Crystal & Symmetry & Case & observed & Functional & Remark & Result \\
\hline
Co2Fe5Ni5 & C2/m & - & - & DFT-PBEsol & - & volume 10.8 Å³ per atom \\
LaYMn2CSi2 & Cm, No. 8 & - & - & DFT-r2SCAN & - & computed band gap 0.00 eV \\
intermetallic RuCuCo2Al4 & I4/mmm, No. 139 & - & - & DFT-HSE06 & - & elastic constant C33 278.5 GPa; elastic constant C44 134.6 GPa; Poisson's ratio (Hill average) 0.234; longitudinal speed of sound in a polycrystal 7.209 km/s; transverse speed of sound in a polycrystal 4.245 km/s; elastic Debye temperature 609.9 K \\
carbon diselenide & P4_2/mnm, No. 136 & - & - & HSE06+BSE & - & binding energy of the lowest direct exciton 2.173 eV; energy of the lowest bright exciton 2.588 eV \\
NbCo2 & P63/mmc & -4.5% biaxial strain in the (10-10) plane & unstrained NbCo2 (Fd-3m): volume 12.95 Å³/atom (diffraction) & DFT-HSE06 & doubtful: the cell isn't fully relaxed & volume 13.2 Å³ per atom \\
intermetallic CrAg3 & I4/mmm, No. 139 & - & - & PBEsol+SOC & - & computed band gap 0.00 eV \\
Pt2Zn4GaSi & P-6m2 & - & - & DFT-PBEsol & - & density of states within about 0.2 eV of the Fermi level 0.162 states/eV per atom \\
titanium molybdenum germanide Ti2MoGe6 & C222, No. 21 & - & - & PET-OMAD-S (machine-learned potential) & - & formation energy -0.43 eV per atom \\